## Ca2CdP2 (Cmc21, #36)
HSE06 results
theoretical band gap E_g: 2.02 eV
expt.: optical gap 1.98 eV (at an unstated temperature, by optical measurements)

## LaRh3GaGe (P-6m2, #187)
r²SCAN results
total magnetic moment per atom: 0.00 μB per atom

## β-copper(I) iodide (P-3m1, #164)
r²SCAN results
total magnetic moment per atom: 0.00 μB per atom

## RbMnFeS3 (Pnna, #52)
r²SCAN results
average volume per atom: 25.0 Å^3/atom